Simulation summary

monoclinic ordered Zr0.5Ti0.5Se2 (P2/m) | HSE06+D3(BJ) | volume: 22 Å³ per atom [experiment: volume = 23.13 Å³/atom (diffraction)]
rhombohedral Zn2RhCa (R3m) | PET-MAD-S 1.6 (machine-learned potential) | volume: 20 Å³ per atom
cubic ZnBa3O (Pm-3m) | SevenNet-0 (machine-learned potential) | volume: 34 Å³ per atom
ZrSnO4 (I-4m2), +0.8% biaxial strain in the (001) plane | PBEsol | volume: 14 Å³ per atom
hexagonal ScLu3B8 (P6/mmm), +2% biaxial strain in the (11-20) plane | PBEsol | volume: 11 Å³ per atom
Li2LaAlTe4 (P2/m) | PET-MAD-S 1.6 (machine-learned potential) | volume: 28 Å³ per atom
KLi2VO4 (I-42m), at 2.5 GPa | r2SCAN | volume: 12 Å³ per atom
tetragonal AuPt2Mg3 (P4/mmm) | PBEsol | volume: 16 Å³ per atom